With PBE+D3(BJ), we obtain for Zn3InGaO6 in R3m (uniaxial ε_[0001] = +3%, ε⊥ = 0) a directional harmonic mean hole mass ⟨1/mh*⟩⁻¹ of 0.837 m_e. Calculations on beta-silicon nitride in P63/m (under an applied pressure of 6 GPa) with PBEsol yield an average volume per atom of 10.3 A^3/atom. When Si3N4 (P63/m) at ambient pressure is measured, the volume is 10.40 Å³/atom (295 K, diffraction). With PBE, we obtain for InGaO3 in Cm a smallest first-neighbour distance of oxygen of 1.897 Å and a maximum first-shell O–neighbour separation r_max of 2.226 Å. With revPBE, we obtain for BaSrRu2O6 in Imm2 an electronic DOS in a window of about ±0.2 eV centered on the Fermi energy of 0.386 states/eV per atom, a near-EF spin polarization of -44.42 % and a maximum local spin moment of 1.038 Bohr magnetons. Calculations on wurtzite mercury telluride with revPBE+D3 yield a lowest Γ-point phonon frequency excluding acoustic modes (imaginary reported as negative) of 19.52 cm⁻¹. With LDA, we obtain for MoSSe in P63mc ((0001)-plane biaxial strain: +2.4%) an average volume per atom of 18.9 A^3/atom. Calculations on V2Fe7Pb4O17 in P1 with r²SCAN yield a maximum local spin moment of 4.090 Bohr magnetons. Calculations on In4AlP2Sb3 in R3m with PBEsol yield an E_form of -0.10 eV/atom. Calculations on Sc3AlO6 in Cm (fixed Ga3AlO6 cell) with PBEsol yield a mean NN distance of 1.943 Å and an average Sc-site bond length (first coordination sphere) of 2.107 Å. With LAK, we obtain for ordered Si0.5Ge0.5 in R-3m ((0001)-plane biaxial strain: +0.75%) a directional harmonic mean hole mass ⟨1/mh*⟩⁻¹ of 0.145 m_e. Calculations on Ti3WSi8 in Amm2 (+2% strain applied along the [100] axis) with r²SCAN yield an average volume per atom of 14.2 A^3/atom. Calculations on SbZn3 in Pm-3m with LDA yield an electronic DOS in a window of about ±0.2 eV centered on the Fermi energy of 0.307 states/eV per atom, an average Fermi velocity of 12.78 10⁵ m/s, a C11 of 82.25 GPa, a C12 of 90.46 GPa and a C44 of 8.96 GPa. Calculations on Y-124 (Y-124) with MACE-MPA-0 (machine-learned potential) yield an average volume per atom of 14.0 A^3/atom. As measured, it has a volume of 13.42 Å³/atom (11 K, diffraction). Calculations on ordered GaP0.4As0.6 in Imm2 with PET-MAD-S 1.6+D3(BJ) (machine-learned potential) yield an E_form of -0.47 eV/atom. With PBE+D3(BJ), we obtain for HfPtS4 in P2/m (+1.6% uniaxial strain along [001], other dimensions held) a directional harmonic mean hole mass ⟨1/mh*⟩⁻¹ of 0.645 m_e, a total energy per atom referenced to zero strain of 1.388 meV/atom and a uniaxial stress (tension positive) of 1.604 GPa. Calculations on HfTaC2 in P4/mmm (on the lattice of VTaC2) with PBEsol yield a C13 of 186.2 GPa, a C33 of 1196 GPa and a C44 of 221.9 GPa. With PBE, we obtain for BaSrCoNiO5 in Pmmm ((100)-plane biaxial strain: -3%) a maximum first-shell Sr–neighbour separation r_max of 2.706 Å and a strain component in the direction normal to (100) of 3.068 %. With MACE-MPA-0 (machine-learned potential), we obtain for TiTa2V5C4 in P3m1 (-4.5% equibiaxial strain in (0001), other strain components zero) a total energy per atom referenced to zero strain of 90.04 meV/atom and an average in-plane stress (σxx + σyy)/2 (tensile > 0) of -29.98 GPa. Calculations on Zn6WO8 in Fm-3m (at 8 GPa) with PBE yield a calculated bandgap energy of 0.00 eV. Calculations on ordered Ta0.2Nb0.8C in R-3m (+4.5% equibiaxial strain in (0001), other strain components zero) with PET-OMAD-S (machine-learned potential) yield a total energy per atom referenced to zero strain of 79.78 meV/atom and an average in-plane stress (σxx + σyy)/2 (tensile > 0) of 23.96 GPa. With r²SCAN, we obtain for Tl2FeF5 in C2/c a maximum local spin moment of 4.260 Bohr magnetons. Calculations on Co2FeSi in Fm-3m with LDA yield a magnetic moment of 1.21 μB per atom. In the lab, Co2FeSi (Fm-3m) shows a saturation moment per atom of 1.5 μB (Heusler L2_1, low temperature magnetometry). Calculations on NaYC2O6 in C2 with MACE-MPA-0 (machine-learned potential) yield a lowest Γ-point phonon frequency excluding acoustic modes (imaginary reported as negative) of 96.80 cm⁻¹. Calculations on Pb2SbNbO6 in Amm2 with PBEsol yield a directional harmonic mean hole mass ⟨1/mh*⟩⁻¹ of 0.399 m_e.